HSE predicts that HfZr2TiSe8 (P-4m2) has a theoretical band-gap energy of 0.91 eV. LDA gives cubic cesium calcium chloride a bulk modulus K of 33 GPa. Experimentally, CsCaCl3 (Pm-3m) has a bulk modulus of 25.3 GPa (cubic perovskite, 290 K, high-pressure neutron powder diffraction). rSCAN predicts that ordered MoS<sub>0.5</sub>Se<sub>1.5</sub> (P3m1, trigonal) ((0001)-plane biaxial strain: +2%, cell clamped out of plane) has a conduction-band effective mass of 0.64 m0. rSCAN gives CoAuCu (P3m1, trigonal) (at 5 GPa) a net magnetization of 0.00 μB/atom. SevenNet-l3i5 (machine-learned potential) predicts that Pb<sub>2</sub>MgS<sub>2</sub>Se (P-3m1, trigonal) ((0001)-plane biaxial strain: +3%, cell clamped out of plane) has a strain-induced change in total energy of 16.07 meV atom⁻¹ and an average in-plane stress (tensile positive) of 3.248 GPa. LDA gives ordered Zr<sub>0.25</sub>Ti<sub>0.75</sub>O<sub>2</sub> (Cmmm, orthorhombic) (+4.5% [100]/[010] shear strain) a hole effective mass (harmonic mean over directions) of 3.403 m0, a strain-induced change in total energy of 2.730 meV atom⁻¹ and a shear stress of 1.877 GPa. GGA-PBEsol gives MoIrSi (F-43m) (remark: without LO-TO splitting) a highest optical phonon frequency at Γ of 296 cm⁻¹. GGA-PBE gives In<sub>4</sub>Ga<sub>3</sub>P<sub>2</sub>As<sub>5</sub> (R3m, rhombohedral) (biaxially strained by +1.2% in the (0001) plane) a strain-induced change in total energy of 2.576 meV atom⁻¹ and an average in-plane stress (tensile positive) of 1.335 GPa. MACE-MPA-0 (machine-learned potential) gives Pb<sub>2</sub>SnZrO<sub>6</sub> (P4/mmm, tetragonal) (at 9 GPa) an atomic volume of 13.7 A^3/atom. r²SCAN gives α-hafnium an atomic volume of 22.2 A^3/atom. When it is measured, the volume is 22.35 Å³/atom (diffraction). PBE+D3(BJ) gives TiPBr (P3m1, trigonal) (biaxially strained by -1% in the (0001) plane) (remark: without LO-TO splitting) a highest optical phonon frequency at Γ of 396 cm⁻¹. r²SCAN+rVV10 gives hafnium orthosilicate (HfSiO<sub>4</sub>) (P-6m2, hexagonal) (biaxially strained by -3% in the (0001) plane) a conduction-band effective mass of 0.69 m0. AM05 predicts that TaSi<sub>3</sub>C<sub>4</sub> (Cm, monoclinic) ((100)-plane biaxial strain: +1.5%, cell clamped out of plane) has a DOS within ~0.2 eV of E<sub>F</sub> of 0.209 states/eV per atom. RPBE+D3 gives In2Ga2SSe3 (P3m1) (remark: doubtful: it includes the strain energy of another functional's geometry) a ΔH<sub>f</sub> of -0.57 eV atom⁻¹. PET-MAD-S 1.6 (machine-learned potential) gives Sc<sub>2</sub>AlN<sub>3</sub> (C2/c, monoclinic) (biaxially strained by +1% in the (100) plane) a strain-induced change in total energy of 3.348 meV atom⁻¹ and an average in-plane stress (tensile positive) of 4.999 GPa. GGA-PBEsol predicts that TaSbO<sub>5</sub> (P2/m, monoclinic) (biaxially strained by +2.4% in the (001) plane) has an atomic volume of 12.7 A^3/atom. r²SCAN gives MgCu2-type lanthanum dialuminide a ΔH<sub>f</sub> of -0.55 eV atom⁻¹. As measured, it has a formation enthalpy of -150.7 kJ/mol. rigid-ion Morse (force field) gives BaCaTi<sub>2</sub>O<sub>6</sub> (Fm-3m, cubic) (biaxially strained by -0.75% in the (111) plane) an atomic volume of 12.0 A^3/atom. LDA predicts that tin carbide (SnC) (P3m1, trigonal) (remark: doubtful: it includes the strain energy of another functional's geometry) has a ΔE relative to P63mc of 0.15 meV atom⁻¹. PET-OMAD-S (machine-learned potential) predicts that Sc<sub>2</sub>InAlN<sub>4</sub> (P4/mmm, tetragonal) has a bulk modulus K of 194 GPa. LDA gives SnSi<sub>2</sub>CGe<sub>2</sub> (Imm2, orthorhombic) (+2.4% [010] uniaxial strain) a DOS within ~0.2 eV of E<sub>F</sub> of 0.021 states/eV per atom, a strain-induced change in total energy of 5.497 meV atom⁻¹ and a uniaxial stress (tension positive) of 3.940 GPa. EAM (force field) gives TaW<sub>2</sub> (Fmmm, orthorhombic) (ε = +2% along [100], all other strain components zero) a strain-induced change in total energy of 8.017 meV atom⁻¹ and a uniaxial stress (tension positive) of 7.617 GPa. MACE-MPA-0 (machine-learned potential) gives TiMo<sub>3</sub>N<sub>4</sub> (P-6m2, hexagonal) (-1.6% [11-20] uniaxial strain) an atomic volume of 9.9 A^3/atom. r²SCAN gives Cd<sub>3</sub>B<sub>2</sub>Ge<sub>3</sub>C<sub>2</sub> (P-6m2, hexagonal) (at 4.5 GPa) an atomic volume of 15.0 A^3/atom.